Computed values

When Ge (Fd-3m) at ambient pressure is measured, the volume is 22.63 Å³/atom (diffraction).
Q: What does GFN1-xTB (tight binding) give for hexagonal-diamond Ge (at 6 GPa)?
A: The volume is 22.6 Å³/atom.

Q: What does DFT-PBEsol give for hafnium titanium nitride (HfTiN$_{2}$) (R$\bar{3}$m, #166)?
A: The density of states within about 0.2 eV of the Fermi level is 0.386 states/eV per atom and the mean Fermi velocity is 6.618 10⁵ m/s.

Q: What does DFT-r2SCAN give for HfZr$_{2}$CN$_{2}$ (P3m1, #156)?
A: The density of states within about 0.2 eV of the Fermi level is 0.275 states/eV per atom.

In the lab, unstrained AlAs (zincblende, F-43m) shows a smallest direct gap of 3.14 eV (300 K, transmission).
Q: What does DFT-r2SCAN give for zinc-blende AlAs ((110) in-plane biaxial strain of -1.6%)?
A: The calculated smallest direct gap is 2.701 eV.

Task: estimate the DFT-PBEsol result for Co2P (Fm-3m).
Answer: lowest optical phonon at the zone centre (negative if imaginary) 308.9 cm⁻¹, electron-phonon coupling constant λ 0.160 and electrons' mean free path at 300 K 17.29 nm

Q: What does DFT-PBEsol give for Cs$_{2}$AgSbCl$_{6}$ double perovskite?
A: The lowest optical phonon at the zone centre (negative if imaginary) is 18.58 cm⁻¹.

Q: What does SevenNet-0 (machine-learned potential) give for RhCuAl (F-43m)?
A: The lowest optical phonon at the zone centre (negative if imaginary) is 188.5 cm⁻¹.

Q: What does PET-OMAD-S (machine-learned potential) give for GaAl2SbAs2 (I-4m2)?
A: The shear modulus (Hill average) is 32.30 GPa, the Young's modulus (Hill average) is 81.97 GPa, the elastic constant C11 is 107.7 GPa, the elastic constant C12 is 24.87 GPa, the elastic constant C13 is 44.92 GPa and the elastic constant C33 is 87.13 GPa.

Q: What does DFT-PBEsol give for In$_{5}$Sn intermetallic (R32, #155)?
A: The density of states within about 0.2 eV of the Fermi level is 0.477 states/eV per atom, the elastic constant C11 is 56.53 GPa, the elastic constant C12 is 49.72 GPa, the elastic constant C13 is 34.76 GPa, the elastic constant C33 is 59.22 GPa and the elastic constant C44 is -1.29 GPa.

In the lab, AlP (F-43m) shows a bulk modulus of 95 GPa.
Task: estimate the DFT-PBEsol result for cubic AlP.
Answer: bulk modulus 87 GPa

Q: What does DFT-PBEsol give for hafnium tantalum silicide (HfTaSi) (Ima2, #46)?
A: The lowest optical phonon at the zone centre (negative if imaginary) is 109.7 cm⁻¹, the electron-phonon coupling constant λ is 0.375 and the electrons' mean free path at 300 K is 5.269 nm.

Task: estimate the SevenNet-l3i5 (machine-learned potential) result for MoRuCo2 (P4/mmm).
Answer: bulk modulus 268 GPa

Experimentally, unstrained GaF3 (R-3c) has a band gap of 9.8 eV.
Task: estimate the DFT-PBEsol result for rhombohedral GaF$_{3}$ (keeping the AlF$_{3}$ lattice).
Answer: calculated band gap 5.24 eV

Q: What does PET-MAD-S 1.6 (machine-learned potential) give for Al$_{2}$PAs (P3m1, #156) ((0001) in-plane biaxial strain of +1.2%)?
A: The volume is 22.2 Å³/atom.

When TiCu (P4/nmm) is measured, the formation enthalpy is -22.25 kJ/mol (calorimetry).
Task: estimate the DFT (LDA) result for TiCu intermetallic (P3m1, #156) (remark: doubtful: it relaxed to a cell whose proportions differ from the given one's by over 8%).
Answer: energy of formation 0.08 eV/atom

In experiments on Cs2GeF6 (Fm-3m), the highest zone-centre phonon is 614 cm⁻¹ (powder, Raman).
Task: estimate the DFT-PBEsol result for Cs$_{2}$GeF$_{6}$ (Fm$\bar{3}$m, #225) (remark: without LO-TO splitting).
Answer: top optical phonon 571 cm-1

Task: estimate the LDA (VWN) result for AlB2-type MgB2 (P6/mmm) (-1.5% uniaxial strain along [11-20], other dimensions held).
Answer: density of states within about 0.2 eV of the Fermi level 0.230 states/eV per atom and mean Fermi velocity 8.470 10⁵ m/s

Task: estimate the DFT-PBEsol result for Ru2CuAl (Fm-3m).
Answer: bulk modulus 230 GPa

Q: What does DFT-PBE give for Al$_{3}$Pb intermetallic (Pm$\bar{3}$m, #221)?
A: The highest zone-centre vibration of the computed cell is 191.7 cm⁻¹.

Task: estimate the PW91 result for β-Ti (remark: doubtful: it includes the strain energy of another functional's geometry).
Answer: energy relative to the hcp structure 108.8 meV/atom

Experimentally, unstrained CdF2 (Fm-3m) has a band gap of 8.0 eV (approximate).
Task: estimate the DFT-PBEsol result for cubic CdF$_{2}$ (under uniaxial strain of -2% in the [001] direction).
Answer: calculated band gap 2.93 eV

Q: What does DFT (LDA) give for NbNi3 (I4/mmm) (on the lattice of NbGa3)?
A: The net moment is 0.00 μB/atom.

Q: What does DFT-PBEsol give for Au$_{2}$PdIn intermetallic (P3m1, #156)?
A: The energy of formation is -0.11 eV/atom.

Experiment gives unstrained Mg2Si (antifluorite, Fm-3m) a band gap of 0.77 eV (0 K, indirect).
Q: What does HSE03 give for antifluorite Mg$_{2}$Si (under uniaxial strain of +2.4% in the [111] direction)?
A: The calculated band gap is 0.37 eV.